First-principles data

r2SCAN+U gives Sr5La2Mn2O10 [#6] an E_f of -2.92 eV atom⁻¹.

r2SCAN+rVV10 gives MoSBr [#216] an E_f of -0.93 eV atom⁻¹.

r2SCAN+U predicts that Co3Hf2F15 [#10] has an E_f of -3.10 eV atom⁻¹.

r2SCAN predicts that KNbO3 [#46] has an E_f of -2.70 eV atom⁻¹. In experiments on KNbO3 (orthorhombic perovskite, Amm2), the formation enthalpy is -1336 kJ/mol (powder, 298 K, oxide melt solution calorimetry with thermochemical cycle).

r2SCAN predicts that LuIrZnSn [#216] has an E_f of -0.45 eV atom⁻¹.

r2SCAN predicts that LiLuF4 [P4/nbm] has an E_f of -3.99 eV atom⁻¹.

r2SCAN+U gives epsilon-Ag2V4O11 [C2/m] an E_f of -1.95 eV atom⁻¹.

r2SCAN gives HgS2O7 [#4] an E_f of -1.15 eV atom⁻¹.

HSEsol predicts that CsZnAs [#194] has an E_f of -0.51 eV atom⁻¹.

PBE gives RbCu2TaSe4 [#40] an E_f of -0.76 eV atom⁻¹.

r2SCAN gives Sr7Co2O10 [#44] an E_f of -2.54 eV atom⁻¹.

r2SCAN predicts that chalcopyrite CuGaS2 [#122] has an E_f of -0.71 eV atom⁻¹.

r2SCAN+D4 gives Si2H6S [#109] an E_f of -0.11 eV atom⁻¹.

r2SCAN+rVV10 gives BaPdSe2S4 [P42/m] an E_f of -0.74 eV atom⁻¹.

r2SCAN+rVV10 gives BiTeI [#131] an E_f of -0.34 eV atom⁻¹. As measured, BiTeI (P3m1) has a formation enthalpy of -82.58 kJ/mol (298 K, EMF data of Aliev and Babanly 2008).

r2SCAN+rVV10 gives BaAg4Sn2Sb2 [#139] an E_f of -0.23 eV atom⁻¹.